We ran PBEsol on tetragonal NbRuSr2O6 [I4/m] (-2% uniaxial strain along [110]) and found that its mean atomic volume is 12.2 Å^3/atom.
When trigonal ZnSiN2 [P3m1] (+3.6% biaxial strain in the (0001) plane, other dimensions held) is calculated with LDA (remark: without LO-TO splitting), the ω_max(Γ) is 966 1/cm.
When trigonal WNb5C3B3 [P3m1] (at 7.5 GPa) is calculated with SCAN, the electronic density of states near the Fermi level (within about 0.4 eV) is 0.406 states/eV per atom.
We ran PBEsol on NdPd2Si2 [I4/mmm] (+2.4% biaxial strain in the (001) plane) and found that its mean atomic volume is 17.5 Å^3/atom.
When tetragonal TaZrC2 [P4/mmm] is calculated with PET-OMat-S (machine-learned potential), the c44 is 167.2 GPa, the νH is 0.216, the polycrystalline P-wave velocity is 7.099 km s⁻¹, the aggregate shear-wave velocity VS is 4.274 km s⁻¹ and the Debye temperature from elastic constants is 614.2 K.
When BaTiO3 (P4mm) is measured, the formation enthalpy is -1659.8 kJ/mol (298 K). We ran WC on BaTiO3 [Amm2] and found that its E_f is -3.19 eV/atom.
Experiment gives InN (P63mc) a volume of 15.39 Å³/atom (diffraction). We ran GFN1-xTB (tight binding) on wurtzite InN [P63mc] and found that its mean atomic volume is 17.4 Å^3/atom.
We ran PBE+D3(BJ) on trigonal Mg4H2O5 [P-3m1] (+0.5% uniaxial strain along [1-100]) and found that its mean lateral strain ε_lat is -0.095 %.
We ran RPBE+U on TiSiO4 [Cmmm] and found that its electron effective mass m* is 0.93 m0.
We ran PBE on rhombohedral Ga5Co10Mn4Cr [R-3m] and found that its lattice parameter a is 4.043 Å and its length of lattice vector c is 49.52 Å.
When Mo3WS8 [Imm2] is calculated with r2SCAN+D3(BJ), the hole effective mass mh* harmonically averaged over directions is 0.708 m0.
When orthorhombic MoW2Si6 [C222] (+1.5% biaxial strain in the (100) plane, other dimensions held) is calculated with PBEsol (remark: without LO-TO splitting), the ω_max(Γ) is 399 1/cm.